## TiSnPb2O6 (P4mm), [110] axis strained by +2.4%, remaining dimensions unchanged
DFT-PBE results
effective mass of electrons: 0.56 m_e

## Ba2HfZrO6 (P4/mmm)
SevenNet-l3i5 (machine-learned potential) results
E_form: -3.31 eV per atom

## NbHfSr2O6 (I4/m)
DFT-PBE results
volume: 13.7 Å³ per atom

## RuSe2 (Pa-3)
DFT (LDA) results
volume: 16.9 Å³ per atom
lab value: volume 17.41 Å³/atom (diffraction)

## rocksalt holmium monoarsenide
DFT-PBE results
volume: 24.8 Å³ per atom
lab value: volume 24.00 Å³/atom (diffraction)

## C49 titanium disilicide, +0.75% equibiaxial strain in (001)
DFT-PBEsol results
lattice parameter a: 3.543 angstrom
lattice parameter b: 13.45 angstrom
unit-cell parameter c: 3.542 angstrom
ρ: 4.094 g/cm3
nearest-neighbor distance averaged over all atoms: 2.490 angstrom
distance from silicon to the closest atom in its first coordination shell: 2.395 angstrom
lab value: TiSi2 (Cmcm): a = 3.55, b = 13.49, c = 3.55 Å (film, X-ray diffraction, on the paper's own axes); unstrained TiSi2 (C49, Cmcm): density 3.9 g/cm³

## Si2GeO6 (C222), under biaxial strain of +2% in the (010) plane, other dimensions fixed
DFT-r2SCAN results
nearest-neighbor distance averaged over all atoms: 1.638 angstrom
distance from silicon to the closest atom in its first coordination shell: 1.625 angstrom
distance from Si to its farthest first-shell neighbor: 1.626 angstrom

## Al2InSc3N6 (P3m1)
HSEsol results
computed bandgap: 1.57 eV

## Al3PAs2 (Cmc21)
mBJ results
remark: doubtful
effective mass of electrons: 0.34 m_e

## Hg3Pb2Se5 (I-4m2)
DFT-PBEsol results
E_form: -0.21 eV per atom

## SbAgSn2Al2 (P-6m2), at 3 GPa
PBE+D3 results
computed bandgap: 0.00 eV

## Pt2Sn2S7Se (Cm), ε_[100] = +1.5%, uniaxial
PBE+D3(BJ) results
effective mass of electrons: 0.48 m_e

## elpasolite cesium sodium yttrium fluoride
DFT-r2SCAN results
effective mass of electrons: 0.47 m_e

## zirconium orthosilicate (P2/c)
DFT-HSE06 results
computed bandgap: 5.14 eV
lab value: ZrSiO4 (amorphous): band gap 6.0 eV

## TiSSe, sheet, -1.5% uniaxial strain in its plane, at right angles to a shortest lattice vector
DFT-r2SCAN results
electronic density of states near the Fermi level (within about 0.2 eV): 0.147 states/eV per atom
elastic strain energy: 2.253 meV/atom
σ_2D (uniaxial, tensile positive): -1.139 N/m

## LaYO3 (R-3c)
DFT (LDA) results
effective mass of electrons: 0.65 m_e

## As2SeS2, 2D sheet, +1% equibiaxial in-plane strain
DFT-HSE06 results
computed E_g^dir: 3.223 eV

## Ga2In2P3Sb (Amm2)
DFT (LDA) results
E_form: -0.19 eV per atom

## germanium(II) oxide, 2D sheet
HSE06@PBE results
computed E_g^dir: 3.888 eV

## GaInO3 (R-3)
DFT-PBE results
computed E_g^dir: 1.963 eV
lab value: GaInO3 (β-Ga2O3 type, C2/m): band gap 3.3 eV (approximate)

## Fe2Co3Ni3 (P4mm)
EAM (force field) results
bulk modulus B: 160 GPa

## Ta3SnSe6 (P63/mcm)
DFT-PBEsol results
ρ: 8.098 g/cm3
nearest-neighbor distance averaged over all atoms: 2.617 angstrom
lattice parameter a: 5.964 angstrom
unit-cell parameter c: 15.12 angstrom
⟨d_NN⟩ (Se site, 3-fold coordination): 2.589 angstrom

## PbTiBa2O6 (Amm2), [100] axis strained by -4.5%, remaining dimensions unchanged
r2SCAN+rVV10 results
effective mass of electrons: 0.79 m_e

## ZnMg2O3 (P-3m1), ε_[0001] = -1.6%, uniaxial
DFT-PBEsol results
lowest q = 0 optical phonon frequency ν_opt (minus sign if imaginary): 144.9 1/cm
relative permittivity ε_r (electronic contribution, averaged over directions): 3.783
directionally averaged long-wavelength refractive index: 1.945
birefringence (n_e − n_o): -0.031